Calculated properties

At the PBE+D3(BJ)+SOC level, Au (space group I4/mmm) (remark: doubtful: it includes the strain energy of another functional's geometry) shows an energy relative to fcc of 16.89 meV/atom. At the GGA-PBEsol level, TlCl (space group Cmcm) (remark: without LO-TO splitting) shows a highest optical phonon frequency at Γ of 111 cm⁻¹. At the GGA-PBE level, Li6SiWO8 (space group Pm) (remark: doubtful) shows an electron band mass of 6.44 m_0. According to HSE06@PBE, PbAg₃P₇ (space group P2₁/m) has a calculated energy gap of 1.2 eV. At the GGA-PBEsol level, HgS (space group P6₃mc) (remark: without LO-TO splitting) shows a highest optical phonon frequency at Γ of 284 cm⁻¹. In experiments on HgS (P3121), the highest zone-centre phonon is 342 cm⁻¹ (Raman and infrared spectroscopy). According to r²SCAN, TiHfMg₄O₈ (space group C2/m) (remark: doubtful) has an electron band mass of 2.02 m_0. At the GGA-PBEsol level, Ga₃In₂PAs₄ (space group R3m) (under an applied pressure of 4 GPa) (remark: doubtful: the gap is so narrow that the bands may be inverted) shows an orientationally averaged effective hole mass (harmonic average) of 0.074 m_0. At the GGA-PBEsol level, Si5C3Ge2 (space group P3m1) shows a cell length a of 3.063 angstrom, a c-axis length of 16.69 angstrom, a density of 3.940 g/cm3 and an average nearest-neighbor distance ⟨d_NN⟩ of 2.091 angstrom. At the HSE06@PBE level, MoWSe₂Te₂ (space group P3m1) ((0001) in-plane biaxial strain of +1%) shows a calculated lowest direct band-gap energy E_dir of 1.608 eV. At the r²SCAN level, GeSi₂ (space group P3m1) (ε_[0001] = +2%, uniaxial) shows a volume per atom of 21 Å³/atom. At the SevenNet-0 (machine-learned potential) level, B₃PSb₂ (space group P3m1) ((0001) in-plane biaxial strain of +1%) shows an E_strain of 2.286 meV/atom and an average of the two in-plane principal stresses (tension taken as positive) of 2.216 GPa. At the SevenNet-l3i5 (machine-learned potential) level, PbAlY (space group Cmcm) (remark: doubtful: it relaxed to a cell whose proportions differ from the given one's by over 8%) shows an E_form of -0.4 eV atom⁻¹. At the HSE06@PBE level, fluorite-type PbF₂ shows a calculated energy gap of 5.7 eV. When it is measured, the band gap is 5.0 eV (cubic). At the HSE06 level, AlGaN₂ (space group P3m1) shows a calculated energy gap of 4.0 eV. At the LDA level, Zn₂MgS₃ (space group P3m1) shows a lowest optical phonon frequency at Γ (imaginary shown as negative) of 61.25 cm⁻¹. According to WC, L12 AlTi₃ has an average DOS within approximately ±0.2 eV of the Fermi level of 0.942 states/eV per atom and an average Fermi velocity of 2.372 10⁵ m/s. According to HSE06@PBE, Ga3AlAs4 (space group Cm) (+4.5% uniaxial strain along [001]) has a calculated energy gap of 1.2 eV. When Ga0.75Al0.25As (alloy, F-43m) is measured, the band gap is 1.81 eV (film, 300 K, direct, reflectivity). At the r²SCAN level, Sn₂Zn₃Pt₃ (space group Pmm2) (ε_[100] = +2%, uniaxial) shows a volume per atom of 17 Å³/atom. At the LDA level, WHfO₄ (space group Pmn2₁) shows an average DOS within approximately ±0.4 eV of the Fermi level of 0.357 states/eV per atom. At the MACE-MPA-0 (machine-learned potential) level, MoAl (space group R-3m) shows a volume per atom of 15 Å³/atom. At the GGA-PBEsol level, B2 AuCd (space group Pm-3m) shows a volume per atom of 18 Å³/atom. Experimentally, it has a volume of 18.30 Å³/atom (diffraction). According to GGA-PBEsol, RuCo (space group R-3m) (+3.6% shear strain between [11-20] and [1-100]) (remark: not the ground state) has a calculated energy gap of 0.0 eV. According to GGA-PBEsol, Zn₄MnS₅ (space group P3m1) ((11-20) in-plane biaxial strain of -0.8%) has an orientationally averaged effective hole mass (harmonic average) of 0.678 m_0 and a maximum site-projected spin moment of 4.454 μ_B. According to LDA, PtNi3Ge4 (space group Pmc21) (+4.5% uniaxial strain along [100]) has a calculated energy gap of 0.0 eV.